Task: estimate the mBEEF result for orthorhombic LaInSe2 in Amm2, No. 38 (remark: doubtful: the gap is so narrow that the bands may be inverted).
Answer: electron effective mass m* 0.63 m0

Task: estimate the PET-MAD-S 1.6 (machine-learned potential) result for tetragonal CsCd4Bi3 in P4/mmm, No. 123.
Answer: bulk modulus 21 GPa

Q: What does r2SCAN meta-GGA give for tetragonal SrRuO3 in I4/mcm, No. 140 (+1% equibiaxial strain in (110), other strain components zero)?
A: The average nearest-neighbor distance ⟨dNN⟩ is 2.111 Å, the min. O–1NN distance is 1.981 Å and the maximum first-shell O–neighbour separation r_max is 2.014 Å.

Q: What does DFT-LDA give for rhombohedral Ti3S3Se2Te in R3, No. 146 ([0001] axis strained uniaxially by +3.6%) (remark: without LO-TO splitting)?
A: The top zone-centre optical mode is 379 cm^-1.

Task: estimate the DFT (PBEsol) result for rhombohedral Ga5P3Sb2 in R3m, No. 160.
Answer: lowest zone-centre optic mode frequency (negative when imaginary) 36.05 cm^-1

Task: estimate the DFT (PBEsol) result for Co4Ga3Ge in P4/mmm (+1% uniaxial strain along [110], other dimensions held).
Answer: net spin moment 0.2 Bohr magnetons per atom

Task: estimate the r2SCAN meta-GGA result for LuAgOSe in P4/nmm.
Answer: E_f -2.1 eV per atom

Task: estimate the DFT (PBEsol) result for hexagonal PtAgGa6 in P-6m2, No. 187.
Answer: theoretical VBM–CBM gap 0.0 eV

Task: estimate the HISS result for tetragonal CdGa2Se4 in P-42m, No. 111 (remark: without LO-TO splitting).
Answer: top zone-centre optical mode 281 cm^-1
Experimentally, CdGa2Se4 (I-4) has a highest zone-centre phonon of 257 cm⁻¹ (single crystal, room-temperature Raman).

Q: What does SG4 give for rhombohedral SrPbF6 in R-3, No. 148 (lattice parameters set to SrSnF6 values)?
A: The lowest zone-centre optic mode frequency (negative when imaginary) is 45.95 cm^-1.

Q: What does r2SCAN meta-GGA give for Cd4SnGeO8 in C2/m (+0.5% biaxial strain in the (010) plane)?
A: The lowest zone-centre optic mode frequency (negative when imaginary) is 61.50 cm^-1.

Task: estimate the DFT-LDA result for trigonal Sn2GeSTe2 in P3m1, No. 156 (pressurized to 4 GPa).
Answer: V/N 25 Å3/atom

Q: What does r2SCAN+rVV10 give for rhombohedral La2InFeO6 in R-3, No. 148 (remark: not the ground state)?
A: The E_f is -2.8 eV per atom.

Task: estimate the DFT-LDA result for rhombohedral Al5P2As2Sb in R3m, No. 160 (pressurized to 1.5 GPa) (remark: doubtful: the gap is so narrow that the bands may be crossed or inverted).
Answer: theoretical direct band gap 0.760 eV

Q: What does r2SCAN meta-GGA give for orthorhombic GaAl3N2Sb2 in Cmm2, No. 35?
A: The lowest zone-centre optic mode frequency (negative when imaginary) is -94.13 cm^-1.

Task: estimate the PET-OMat-S (machine-learned potential) result for Cu3Au-type ZrPt3.
Answer: lowest zone-centre optic mode frequency (negative when imaginary) 107.8 cm^-1

Task: estimate the DFT-LDA result for LiLuPdSn in F-43m (remark: without LO-TO splitting).
Answer: top zone-centre optical mode 350 cm^-1

Task: estimate the PET-OMAD-S (machine-learned potential) result for HfReB2 in Amm2.
Answer: E_f -0.6 eV per atom

Q: What does r2SCAN meta-GGA give for rhombohedral PbCd4SeTe4 in R3m, No. 160?
A: The harmonic mean of the directional hole effective masses is 0.360 m0.

Task: estimate the HSE06 hybrid DFT result for rock-salt GaTe in Fm-3m (-1% uniaxial strain along [111]).
Answer: lowest zone-centre optic mode frequency (negative when imaginary) 73.41 cm^-1

Q: What does DFT (PBEsol) give for C15 NbCo2 in Fd-3m (+2% uniaxial strain along [111]) (remark: without LO-TO splitting)?
A: The top zone-centre optical mode is 363 cm^-1.

Q: What does HSE06 hybrid DFT give for orthorhombic SrCaPt2Ge2Si4 in Amm2, No. 38?
A: The density of electronic states g(E) within roughly 0.4 eV on either side of the Fermi level is 0.254 states/eV per atom, the polycrystalline shear modulus in the Voigt-Reuss-Hill approximation is 47.44 GPa, the Young's modulus E in the Hill approximation is 123.3 GPa, the highest zone-center phonon frequency of the computed cell is 420.4 cm^-1, the E_mix (ref. CaPtGeSi2 and SrPtGeSi2, both I4mm) is 2.166 meV atom⁻¹ and the νH is 0.300.

Q: What does DFT (PBEsol) give for rhombohedral Mg2NF in R-3m, No. 166?
A: The lowest zone-centre optic mode frequency (negative when imaginary) is -28.52 cm^-1.

Task: estimate the HSE06 hybrid DFT result for RbNbS3 in Cmc21.
Answer: theoretical direct band gap 0.702 eV

Task: estimate the r2SCAN+SOC result for tetragonal BaAu2P4 in I4/mmm, No. 139.
Answer: V/N 22 Å3/atom
Experimentally, BaAu2P4 (Fddd) has a volume of 22.54 Å³/atom (293 K, diffraction).

Q: What does DFT (PBEsol) give for tetragonal Sc4RuAg3 in P4/mmm, No. 123?
A: The bulk resistivity at room temperature is 19 micro-ohm cm.

Q: What does DFT (PBEsol) give for Hf3V3C2N4 in P3m1?
A: The C33 is 461.8 GPa, the C44 is 185.2 GPa, the νH is 0.257, the longitudinal acoustic velocity (polycrystalline average) is 6.926 km/s, the aggregate shear-wave velocity VS is 3.962 km/s and the θD from elastic constants is 605.4 K.

Q: What does AM05 give for cubic V6IrAl in Pm-3, No. 200?
A: The V/N is 13 Å3/atom.

Task: estimate the DFT (PBEsol) result for tetragonal Cs2MgTiTe4 in I-42m, No. 121 (remark: without LO-TO splitting).
Answer: top zone-centre optical mode 286 cm^-1

Q: What does HISS+SOC give for monoclinic Pb4SSe2Te in P2/m, No. 10 (remark: doubtful: the gap is so narrow that the bands may be crossed or inverted)?
A: The theoretical direct band gap is 0.129 eV.

Q: What does HSE06 hybrid DFT give for tetragonal In3GaSb4 in P-4m2, No. 115?
A: The theoretical direct band gap is 0.265 eV, the polycrystalline shear modulus in the Voigt-Reuss-Hill approximation is 25.61 GPa, the Young's modulus E in the Hill approximation is 64.76 GPa, the C11 is 84.18 GPa, the C12 is 18.73 GPa and the C13 is 34.04 GPa.

Task: estimate the r2SCAN meta-GGA result for ScGaN2 in R-3m (at 7.5 GPa).
Answer: theoretical direct band gap 3.332 eV